Simulation summary

r2SCAN+D3(BJ) predicts that a freestanding sheet of ordered InSe₀.₅S₀.₅ (bilayer, one layer rotated by 180°, Se at the hollow site) has a theoretical E_gap of 1.53 eV. r2SCAN+D3(BJ) gives a freestanding sheet of indium monosulfide (InS) (bilayer, one layer rotated by 180°, S at the hollow site) a theoretical E_gap of 1.73 eV. DFT (PBEsol) predicts that SrZnF4 [P4/mmm] has a theoretical E_gap of 3.98 eV. r2SCAN meta-GGA predicts that zinc-blende SiGe [F-43m] (1 + 1 superlattice) has a theoretical E_gap of 0.78 eV. In the lab, Si0.5Ge0.5 (alloy, amorphous) shows an optical gap of 1.45 eV (film, hydrogenated a-Si,Ge:H, about 50 at.% Ge, glow discharge, Tauc plot). rev-vdW-DF2 predicts that a freestanding sheet of CrPI (bilayer, parallel stacking, P above a hollow site) has a theoretical E_gap of 0.00 eV. DFT (PBE) predicts that TaAg [P4/nmm] has a theoretical E_gap of 0.00 eV. r2SCAN meta-GGA gives Li₂TaNbO₆ [R3] a theoretical E_gap of 3.90 eV. DFT (PBE) gives DyLuPt2Bi2 [P-4m2] (1 + 1 superlattice) a theoretical E_gap of 0.00 eV. DFT-LDA gives AgAuCu2Sn2 [I4mm] (1 + 1 superlattice) a theoretical E_gap of 0.00 eV. DFT (PBE) gives Fe₂Co₃Pt₃ [P4̄m2] a theoretical E_gap of 0.00 eV. HSE06@PBE gives tungsten disulphide (WS₂) [P6₃/mmc] a theoretical E_gap of 1.34 eV. In the lab, it shows a band gap of 1.4 eV (layered van der Waals crystal, 300 K, ionic liquid-gated ambipolar transistor transfer curves). r2SCAN meta-GGA predicts that Sr₆SnGeO₂ [P4/mmm] ((1,1) superlattice) (remark: doubtful: so small a gap may close between the k-points) has a theoretical E_gap of 0.07 eV. rev-vdW-DF2 gives MoWS₂Te₂ [P3m1] ((1,1) superlattice) a theoretical E_gap of 0.41 eV. optB88-vdW gives Cd₃STe₂ [Imm2] a theoretical E_gap of 0.47 eV. DFT (PBEsol) predicts that TiVSi2 [Immm] has a theoretical E_gap of 0.00 eV. HSEsol gives CdZnTe2 [P3m1] a theoretical E_gap of 1.56 eV.